Within HSE, the yttrium tantalum oxide YTa<sub>7</sub>O<sub>19</sub> (space group P-6c2, no. 188) (+1.5% biaxial (0001) strain at constant perpendicular cell length) is found to have a theoretical band gap of 4.72 eV. intermetallic YGa (space group Cmcm, no. 63) was studied in HSE, where its theoretical band gap equals 0.00 eV. HNiOCl (space group Cm, no. 8) (parallel spin alignment) was studied in HSE, where its theoretical band gap equals 4.36 eV. C<sub>10</sub>H<sub>8</sub>Cl<sub>2</sub>F<sub>2</sub>N<sub>2</sub>Pt (space group P-1, no. 2) (at a pressure of 1.5 GPa) was studied in HSE06+D3(BJ), where its theoretical band gap equals 3.65 eV. Within PBEsol0, the lead strontium zirconium oxide PbSrZr<sub>2</sub>O<sub>6</sub> (space group P4/mmm, no. 123) (at a pressure of 6 GPa) is found to have a theoretical band gap of 5.09 eV. Within GGA-PBEsol, intermetallic Pu<sub>2</sub>Rh<sub>2</sub>In (space group P4/mbm, no. 127) (+4.5% [110]/[001] shear strain) is found to have a theoretical band gap of 0.00 eV. Within GGA-PBEsol, Cu<sub>2</sub>ZnGeSe<sub>4</sub> (space group Pmn2<sub>1</sub>, no. 31) (ε<sub>biax</sub> = -1.6% in the (100) plane) is found to have a theoretical band gap of 0.00 eV. Experiment gives unstrained Cu2ZnGeSe4 (tetragonal) a band gap of 1.63 eV. Within vdW-DF-cx, N (space group Immm, no. 71) is found to have a theoretical band gap of 6.81 eV. Experimentally, N2 (Pa-3) has an optical gap of 8.5 eV (film, 6 K, VUV absorption).